1. RhPt2Al (space group P3m1), 10 GPa: r²SCAN mean density of states in a window of roughly ±0.2 eV centred on EF 0.720 states/eV per atom, mean magnitude of the group velocity on the Fermi surface 4.777 10⁵ m/s
2. ordered Si0.5Sn0.5 (space group Pmma): LDA lowest Γ-point phonon frequency excluding acoustic modes (imaginary reported as negative) 50.36 cm⁻¹
3. ordered MgHf0.5Zr0.5O3 (space group P4/mmm): LDA me* 0.24 m₀
4. BaSr2Ti3O9 (space group P4/mmm), uniaxial strain ε = -1.5% along [110]: PBEsol a-axis lattice constant 3.900 Å, unit cell dimension c 11.81 Å, density 5.551 g cm⁻³, average nearest-neighbor distance 2.108 Å, minimum distance from Ba to its nearest neighbors 2.732 Å, maximum first-shell bond length around barium 2.820 Å
5. ordered Sn0.25Si0.75C (space group P3m1), -3% (0001) biaxial strain: PBE0 computed minimum vertical band gap 3.888 eV
6. K2AuAs (space group Cmcm), +2% biaxial strain in the (001) plane, other dimensions held: PBE me* 0.29 m₀
7. TiSTe, sheet, in-plane uniaxial ε = -0.75%, ⊥ shortest lattice translation: rSCAN work function φ 5.1 eV
8. Li2BiNbO6 (space group Fm-3m): PET-OMat-S (machine-learned potential) (remark: without LO-TO splitting) highest phonon wavenumber at q = 0 (without LO–TO splitting) 837 cm⁻¹
9. MgGeBr6, sheet: HSE06@PBE CBM depth below vacuum 5.2 eV
10. K2NiF4-type Ca2SiO4 (space group I4/mmm), +1% biaxial strain in the (110) plane: PBEsol (remark: without LO-TO splitting) highest phonon wavenumber at q = 0 (without LO–TO splitting) 737 cm⁻¹
11. t-Te, -0.75% (0001) biaxial strain: vdW-DF2 (remark: doubtful: it relaxed to a cell whose proportions differ from the given one's by over 8%) energy difference ΔE with respect to the unstrained lattice 0.624 meV per atom, mean in-plane stress (negative in compression) -0.270 GPa
12. BaZnOS (space group Cmcm): r²SCAN (remark: without LO-TO splitting) highest phonon wavenumber at q = 0 (without LO–TO splitting) 609 cm⁻¹
13. LiRu3S6 (space group P-3m1): PBE+D3(BJ) net spin moment 0.1 μ_B/atom
14. Al4NPAs2 (space group R3m): PBEsol density 3.327 g cm⁻³, average nearest-neighbor distance 2.225 Å, a-axis lattice constant 3.754 Å, unit cell dimension c 37.14 Å, mean radius of the first coordination shell around the aluminum site 2.307 Å
15. CrNbAs2Cl2 (space group P-6m2): rev-vdW-DF2 ΔEf -0.5 eV/atom
16. 1T-TiSe2: PBE+D3(BJ) volume 21 Å³ per atom; vs observed: volume 21.60 Å³/atom (diffraction)